DFT results

α-Zn3P2 [P42/nmc], (100) surface | r²SCAN | surface energy: 0.6 J m-2
Cs2Li2CoO4 [P-1] | r2SCAN+U | calculated band gap: 1.9 eV
LiAg4F5 [I4] | r²SCAN | incompressibility: 65 GPa
orthorhombic Zn₂SnSiN₄ [Pmn2₁] | DD-r2SCANH with spin-orbit coupling | E_g^dir − E_g (DD-r2SCANH): 0.00 eV
NaTiO(OH)3 [R-3], (11-20) surface | r²SCAN | surface energy: 0.3 J m-2
hexagonal NiTeO₃ [P6₃] | r2SCAN+U | average volume per atom: 14 A^3/atom
monoclinic Cd₂Si₂SbAs₃ [C2] | r²SCAN | elastic shear modulus: 32 GPa | modulus of elasticity: 81 GPa
orthorhombic Cs₃Zn₂InBi₃ [Pmmn] | r2SCAN+rVV10 | E_f: -0.4 eV atom⁻¹
rhombohedral SrIn₂Se₄ [R3̄m] | HSE06+D3 | calculated band gap: 0.7 eV
monoclinic SrSn₅As₄ [P2/m], (102) facet | r²SCAN | surface energy: 0.3 J m-2
Ca3Y2Ti3O12 [Ia-3d] | r²SCAN | density: 3.87 g cm⁻³ | formation energy with respect to competing phases: 19 meV/atom | cohesive energy of the solid: 6.67 eV atom⁻¹
tetragonal LiBeVO₄ [I4̄] | r²SCAN | total magnetic moment per atom: 0.0 μB/atom
BaMoS4 [C2/m] | HSE06 | calculated band gap: 1.6 eV
La12PuW5O36 [P-1] | r²SCAN | total magnetic moment per atom: 0.0 μB/atom
tetragonal Mg₅CdSn₆As₁₂ [I4̄] | r²SCAN | incompressibility: 54 GPa
monoclinic Li₇Hf₁₄N₁₈ [C2/m] | r²SCAN | average volume per atom: 11 A^3/atom
orthorhombic AgPdO₃ [Cmmm] | r2SCANh | calculated band gap: 0.0 eV
tetragonal ScGa₃Al₂ [P4/mmm] | RPBE | RPBE-calculated hydrogen adsorption energy ΔE_H*: -0.23 eV
monoclinic La₂Ti₂O₇ | r2SCAN+U | calculated band gap: 3.4 eV; vs measured: band gap = 4.05 eV (layered perovskite, powder, UV-Vis diffuse reflectance)
monoclinic CsAgHfTe₃ [P2₁/m] | HSE06 | calculated band gap: 0.8 eV
RbAgZrSeS2 [Pnma] | r²SCAN | density: 4.62 g cm⁻³ | formation energy with respect to competing phases: -19 meV/atom | cohesive energy of the solid: 4.33 eV atom⁻¹
La3PTe2 [Immm] | r²SCAN | E_f: -1.9 eV atom⁻¹
tetragonal BaCuGa [I4₁md] | r²SCAN | total magnetic moment per atom: 0.0 μB/atom
monoclinic Ce₃HfO₈ [C2/c] | r²SCAN | density: 7.69 g cm⁻³ | formation energy with respect to competing phases: 43 meV/atom | cohesive energy of the solid: 7.11 eV atom⁻¹